DFT results

When ClLi₃S₄Ta₂ (R3̄m) is calculated with DFT (r2SCAN), the E_f is -1.56 eV/atom.
When BeCo₂SiU (P4/nmm) (ISPIN = 1) is calculated with DFT (r2SCAN), the rigidity modulus is 95.9 GPa and the E-modulus is 243 GPa.
We ran r²SCAN+U on F₃LiNi (R3̄) and found that its theoretical E_g (direct) is 5.31 eV.
We ran r²SCAN+rVV10 on Cl₆Rb₂S (Fm3̄m) and found that its ρ is 2.94 g cm⁻³, its energy relative to competing phases is -73 meV per atom and its cohesive energy per atom is 2.68 eV/atom.
We ran r²SCAN+rVV10 on Cu₂MoO₄ (C2/c) and found that its ρ is 5.62 g cm⁻³, its energy relative to competing phases is 39 meV per atom and its cohesive energy per atom is 5.08 eV/atom.
We ran hybrid DFT (HSE06) on CdF₂ (P6₃/mmc) and found that its theoretical bandgap energy is 4.44 eV. As measured, CdF2 (Fm-3m) has a band gap of 7.8 eV (an indirect gap, at an unstated temperature).
When Cs₂MgSn (Cmcm) is calculated with hybrid DFT (HSE06), the theoretical bandgap energy is 0.13 eV.
We ran DFT (r2SCAN) on KCuP (P63/mmc) and found that its incompressibility is 49 GPa.
When BBeLiN₂ (P4̄2₁m) is calculated with DFT-PBE, the ρ is 2.02 g cm⁻³, the energy relative to competing phases is 220 meV per atom and the cohesive energy per atom is 5.23 eV/atom.
When Fe₂SSe₃ (Pm) is calculated with DFT (r2SCAN), the incompressibility is 131 GPa.
When BiCs₂I₆In (Fm3̄m) is calculated with hybrid DFT (HSE06), the theoretical E_g (direct) is 0.45 eV.
When alpha-BeCl2 (Ibam) is calculated with diffusion Monte Carlo on cohesion (with LDA's fixed nodes, against r²SCAN+rVV10), the DMC correction to the cohesive energy is -0.16 eV/atom.
We ran LAK on NaBeP (Pnma) and found that its ρ is 2.38 g cm⁻³ and its energy relative to competing phases is 146 meV per atom.
We ran DFT (r2SCAN) on LaNi (Cmcm) and found that its average volume per atom is 22.7 Å³/atom.
We ran DFT (r2SCAN) on F₃OV₂ (Cmcm) (remark: the magnetic order is undecided) and found that its total magnetic moment per atom is 0.83 μB per atom.
We ran r²SCAN+rVV10 on Tl5O2I (P21/m) and found that its E_f is -0.65 eV/atom.